| Crystal | Symmetry | Case | Method | Remark | Result | experimental value |
|---|---|---|---|---|---|---|
| Mg3Pd3As4 | R3m | on the lattice of Mg3Ni3As4 | DFT-PBEsol | doubtful | density of states within about 0.2 eV of the Fermi level 0.448 states/eV per atom | - |
| gamma-GaSe | - | +1% equibiaxial strain in (0001) | PBE+D3(BJ) | - | energy relative to the unstrained cell 1.453 meV/atom; mean in-plane stress, positive in tension 1.061 GPa | - |
| trigonal WTeMoO9 | P-3m1 | P-3m1 configuration, 100% heteroatomic pairs | optB86b-vdW | doubtful | hole mass (harmonic mean over directions) 1.532 m_e | - |
| orthorhombic Co3Pd | Imm2 | -1% uniaxial deformation along [100] | DFT-PBEsol | - | longest distance from Pd to its first shell of neighbours 2.567 Å; mean transverse strain 0.289 % | - |
| orthorhombic SnS | Pnma | -1.5% equibiaxial strain in (100) | rev-vdW-DF2 | - | volume 24.0 Å³ per atom | unstrained SnS (Pnma): volume = 24.19 Å³/atom (diffraction) |
| Cs4PtPd | R-3m | - | PET-OMat-S (machine-learned potential) | - | bulk modulus 8 GPa | - |
| rock-salt TaC | - | - | DFT-PBE | - | lattice constant a 4.479 Å; density 14.27 g/cm³; mean distance to the nearest neighbour 2.239 Å | a = 4.441 Å (fcc, 298 K), density = 14800 kg/m³ (rock salt) |
| InGaAl2Se6 | Cm | +2.4% biaxial strain in the (001) plane | DFT-PBE | - | mean electron effective mass 0.24 electron masses | - |
| trigonal Co6Ag | P-3m1 | - | DFT-PBE | - | density of states within about 0.4 eV of the Fermi level 0.879 states/eV per atom; spin polarisation near the Fermi level -54.15 %; largest spin moment on one atom 1.734 μB | - |
| Ba2GdSbO6 | Fm-3m | - | DFT-PBE | - | Poisson's ratio (Hill average) 0.259; longitudinal speed of sound in a polycrystal 5.721 km/s; transverse speed of sound in a polycrystal 3.264 km/s; elastic Debye temperature 430.5 K | - |
| Li3PS4 | I-42m | at 2.5 GPa | DFT (r2SCAN) | - | volume 18.4 Å³ per atom | - |
| orthorhombic MgAgCu | Imma | - | EAM (force field) | - | volume 17.5 Å³ per atom | - |
| Cu3AsSe4 | I-42m | +1.5% uniaxial strain along [100] | DFT (r2SCAN) | - | lattice constant c 10.99 Å; density 5.617 g/cm³; mean distance to the nearest neighbour 2.396 Å; shortest distance from As to its first shell of neighbours 2.457 Å; longest distance from As to its first shell of neighbours 2.457 Å; mean transverse strain -0.576 % | unstrained Cu3AsSe4 (I-42m): a = 5.57, c = 10.957 Å (298 K), density = 5.61 g/cm³ |
| tetragonal BaSnHf2O6 | P4/mmm | under an applied pressure of 2 GPa | hybrid DFT (HSE06) | - | calculated smallest direct gap 4.238 eV | - |
| tetragonal BaZrPb6 | P4/mmm | - | revPBE | - | density of states within about 0.2 eV of the Fermi level 0.692 states/eV per atom | - |
| trigonal Al4ZrC4 | P-3m1 | -2% uniaxial deformation along [1-100] | DFT-PBE | - | density of states within about 0.4 eV of the Fermi level 0.118 states/eV per atom; energy relative to the unstrained cell 4.615 meV/atom; uniaxial stress, positive in tension -6.104 GPa | - |